DFT results

Zn2NCl in Pna2_1, (010) facet, t_film = 10.9 Å | PBEsol | electron affinity 4.2 eV
LaYScAlO6 in R3 | PBE | shear modulus (VRH average) 82.98 GPa | VRH-averaged elastic modulus E 210.9 GPa | largest normal-mode wavenumber at the simulation cell's Brillouin-zone center 685.4 cm-1 | polycrystalline Poisson's ratio ν (Hill average) 0.271 | aggregate compressional wave velocity VP 6.957 km/s | polycrystalline shear wave velocity 3.899 km/s
ordered GeSe0.5Te0.5 in P2_1/m | PBEsol (remark: doubtful: it includes the strain energy of another functional's geometry) | formation enthalpy -0.1 eV per atom
ordered MoS1.5Te0.5 in P3m1, Mo_{Te}[0], 24-atom supercell, elemental reference states | r2SCAN+rVV10 | defect formation enthalpy ΔHf 3.5 eV
ordered Zr0.5Ti0.5O2 in C2, (100) facet, t_film = 4.9 Å | PBE | ionization potential 8.0 eV
In2Ga2SSe3 in P3m1 | PBE+D3(BJ) | cell length a 3.855 angstrom | c-axis length 16.19 angstrom
HfGeO4 in P2/c | PBEsol | ε(0) 14
ordered GeS1.5Se0.5, atomically thin sheet | PBE (remark: doubtful) | electron affinity 5.9 eV
Ta3TiC4 in Pm-3m, Cl substituting for C (next to 6 Ta), 1 in 16 | PBEsol (remark: doubtful) | substitutional energy 3.3 eV
2H-SnS2 in P-3m1, sheet, 1 layer | LDA | ionization potential 6.8 eV [measured: SnS2 (P-3m1): ionisation energy = 6.44 eV (single crystal, 300 K, slight surface contamination, possible band bending, XPS)]
Ag2CuSn in Pm, (010) facet, t_film = 20.6 Å | PBEsol | average nearest-neighbour interatomic distance 2.745 angstrom | film thickness measured between the outermost atomic centers 18.70 angstrom | shortest interatomic distance 2.632 angstrom
CuS in P42/mmc | LDA | electronic density of states near the Fermi level (within about 0.4 eV) 0.372 states/eV per atom
ordered Si0.5Sn0.5 in P3m1, Al_{Si} (site 2 of 4), Al doping level: 6.25% | PBEsol | cell length a 4.198 angstrom | c-axis length 14.08 angstrom | average distance from the dopant site to its 4 nearest neighbors 2.553 angstrom | volumetric strain based on volume per atom 0.696 %
TaW2 in Fmmm, W_{Ta}[0], -1.2% biaxial strain in the (001) plane (cubic {110}), 36-atom supercell | r²SCAN | electronic density of states near the Fermi level (within about 0.4 eV) 0.435 states/eV per atom
Pt2GeSi in Pmma, (100) surface, 7.4 Å film | r²SCAN | average nearest-neighbour interatomic distance 2.448 angstrom | film thickness measured between the outermost atomic centers 5.208 angstrom | shortest interatomic distance 2.447 angstrom
Ni, (001) facet, t_film = 10.5 Å | LDA | electronic density of states near the Fermi level (within about 0.2 eV) 1.812 states/eV per atom | degree of spin polarisation around EF -79.08 % | largest local magnetic moment (spin contribution) 0.729 Bohr magnetons
KYF4 in R-3m | LDA | effective mass of electrons 0.56 m_0
monoclinic NaOH in P2_1/m, (010) facet, t_film = 6.7 Å | r²SCAN | electron affinity 1.1 eV
Ru2GeSi in P21, (100) surface, 14.4 Å film | PBE | vacuum work function 4.6 eV
orthorhombic perovskite ScAlO3, As_{O} (site 1 of 2), As doping level: 4.17% | r²SCAN | largest local magnetic moment (spin contribution) 0.336 Bohr magnetons
Ti2Sn2MoSe10 in C2 | r2SCAN+rVV10 | cell volume per atom 24 Å^3/atom
Pb2SnSiCl12 in C2 | r2SCAN+D3(BJ) (remark: doubtful) | hole effective mass (harmonic mean over directions) 3.361 m_0
C49 TiSi2 in Cmcm, (001) surface, 8.8 Å film | PW91 (remark: doubtful: it includes the strain energy of another functional's geometry) | surface energy σ 1.5 J/m²
Pb2CaWO6 in I4/m | vdW-DF2 | cell volume per atom 15 Å^3/atom
PbGeSi4N8 in Pm | PBEsol (remark: doubtful: the cell and its end members may not have kept one structure) | excess enthalpy over a mechanical mixture of Pm GeSi2N4 and Pm PbSi2N4 36.46 meV per atom
ScAgP2S6 in P-31c | PBE+D3(BJ) | hole effective mass (harmonic mean over directions) 1.620 m_0
layered hexagonal AlN, (0001) facet, t_film = 6.3 Å | HSE06@PBE | theoretical minimum direct band gap 4.909 eV [measured: AlN (F-43m): smallest direct gap = 5.93 eV (film, spectroscopic ellipsometry)]
RbLaAu4O8 in I-4, v_{O}[0] (site 2 of 2), 28-atom supercell, elemental reference states | PBEsol (remark: doubtful) | defect formation enthalpy ΔHf 1.9 eV
ordered Ta0.2Nb0.8N in Amm2 | PBEsol | cell length a 2.859 angstrom | lattice parameter b 2.933 angstrom | c-axis length 25.39 angstrom
GeSn2N4 in P2_1/m, (010) facet, t_film = 6.6 Å | PBEsol | average nearest-neighbour interatomic distance 1.888 angstrom | film thickness measured between the outermost atomic centers 5.736 angstrom | shortest interatomic distance 1.749 angstrom
FeB-type TiSi, (100) facet, t_film = 6.5 Å | PBE (remark: doubtful) | electronic density of states near the Fermi level (within about 0.2 eV) 0.540 states/eV per atom
GeSc2SeTe3 in Imm2, (100) facet, t_film = 14.3 Å | PW91 | electron affinity 4.3 eV